Simulation summary

formula, symmetry, system, observed, theory, result
As10S30Sc31, #1, -, -, r2SCAN+rVV10, bulk modulus B_0 75 GPa
CoNPd, #123, -, -, r2SCAN meta-GGA, maximum local moment m_max 1.27 Bohr magnetons; μ_0M 0.00 T; spin polarization ratio at the Fermi energy (absolute value) 0.00 %; E(lowest non-FM order) − E(FM) -36 meV per magnetic atom
O12Rb2Ta2TeW(101) surface, #12, -, -, r2SCAN meta-GGA, surface energy γ 0.86 J/m^2
C3NaNb4S2, #164, -, -, r2SCAN meta-GGA, Wulff area fraction of the main facet family 43 %; elongation of the equilibrium crystal shape 1; sphericity of the equilibrium crystal shape 0.84
Ca8MgCd3As4Te6, Pm, "neutral Te vacancy, Te-rich", -, r2SCAN+rVV10, defect formation energy 4.53 eV
V2W(01-11) surface, #164, -, -, r2SCAN meta-GGA, electron work function 4.87 eV
Mg6Hf9N16, C2/m, -, -, HSE06 hybrid DFT, calculated E_g^dir 2.25 eV; ρ 9.10 g/cc; energy above the lowest-energy combination of other phases 7 meV per atom
GeNb5S6SeW, #6, -, -, r2SCAN meta-GGA, mean atomic volume 20.1 Å³ per atom
HfN5Ti4, #139, -, "Ti0.8Hf0.2N (alloy, Fm-3m): Young's modulus 447 GPa (film, Berkovich nanoindentation)", r2SCAN meta-GGA, rigidity modulus 190 GPa; tensile modulus 465 GPa
Si5Se2S8, Ibam, -, -, r2SCAN+rVV10, magnetization M 0.00 Bohr magnetons per atom
Ac2C2N, #12, -, -, r2SCAN+rVV10, ρ 8.29 g/cc; energy above the lowest-energy combination of other phases 38 meV per atom; atomization energy per atom 6.24 eV atom⁻¹; DOS at the Fermi level 0.30 per eV per atom
BrF2N3Th3, #166, -, -, r2SCAN+rVV10, ρ 8.58 g/cc; energy above the lowest-energy combination of other phases 60 meV per atom; atomization energy per atom 6.89 eV atom⁻¹
Os2P2Th, #129, -, -, r2SCAN meta-GGA, formation energy per atom -0.88 eV atom⁻¹
Ba3Bi4Hf4K5O24, #111, neutral Va_O, -, r2SCAN meta-GGA, vacancy-induced Δμ_tot 0.00 Bohr magnetons
iron diantimonide (FeSb2), #58, -, -, r2SCAN meta-GGA, elongation of the equilibrium crystal shape 1.22; degree of flatness of the equilibrium particle shape 1.05; Wulff area fraction of the main facet family 36 %; ⟨γ⟩_Wulff 0.83 J/m^2; energy of formation of a 5 nm nanocrystal 0.215 eV atom⁻¹
AgInGeS4, I-4, -, -, HSE06 hybrid DFT, calculated band-gap energy 2.02 eV
MgSb6, #12, -, -, "r2SCAN+rVV10, with faces that a learned potential relaxed and DFT didn't", energy of formation of a 5 nm nanocrystal based on surface slabs optimised with an ML potential instead of DFT 0.156 eV atom⁻¹
SeTa2, #129, "scheme: MBD-FI, parts: layers", -, HSE06+MBD-FI (on r2SCAN+D4's structures), HSE06+MBD-FI exfoliation energy 36.0 meV Å⁻²
Zr15WO9N16, P1, -, -, r2SCAN meta-GGA, calculated band-gap energy 2.26 eV
CaNbO3(001) surface, #2, -, -, r2SCAN meta-GGA, surface energy γ 1.06 J/m^2
BaCoIrAs2, P4/nmm, -, -, r2SCAN meta-GGA, ρ 8.66 g/cc; energy above the lowest-energy combination of other phases 19 meV per atom; atomization energy per atom 4.62 eV atom⁻¹; DOS at the Fermi level 0.53 per eV per atom
Al2CuF15In2(11-2) surface, #2, -, -, "HSE06, as a correction to r2SCAN+rVV10", HSE06 ionisation potential (IP) 12.07 eV; HSE06 electron affinity of the most stable surface 8.33 eV
Al3Sc2W, #166, -, -, r2SCAN meta-GGA, mean atomic volume 18.0 Å³ per atom
C8Hf2Sc6W, #162, compare: mixture, -, RPBE, V_RPBE 13.43 Å³ per atom; ΔE_f (RPBE) -0.498 eV atom⁻¹
PdSn, #62, H_i, -, r2SCAN meta-GGA, binding energy of a single interstitial H atom -0.83 eV; ΔV on adding one H atom 4.5 Å³; change in the cell's net magnetic moment due to a single hydrogen interstitial 0.00 Bohr magnetons
As2BaCo8Ge3Mn3, #115, -, -, r2SCAN meta-GGA, ρ 7.63 g/cc; energy above the lowest-energy combination of other phases 91 meV per atom; atomization energy per atom 4.23 eV atom⁻¹; DOS at the Fermi level 0.42 per eV per atom
As4Be2GeSi5, #8, -, -, HSE06 with spin-orbit coupling, calculated band-gap energy 1.19 eV
Be49C17N10, #216, -, -, r2SCAN meta-GGA, formation energy per atom -0.55 eV atom⁻¹
CrO6Sr2W, #139, -, -, r2SCAN+U, formation energy per atom -2.79 eV atom⁻¹
Al2GaMg(111) surface, #123, slab: large, -, RPBE, DFT (RPBE) adsorption energy for Cl* -1.19 eV; OH adsorption energy (RPBE) -0.99 eV; RPBE-calculated ΔE_ads(Cl) − ΔE_ads(OH) -0.20 eV
BeGe2O5, #58, -, -, r2SCAN meta-GGA, magnetization M 0.00 Bohr magnetons per atom
Ni18Sb17Si, #8, -, -, r2SCAN meta-GGA, mean atomic volume 17.0 Å³ per atom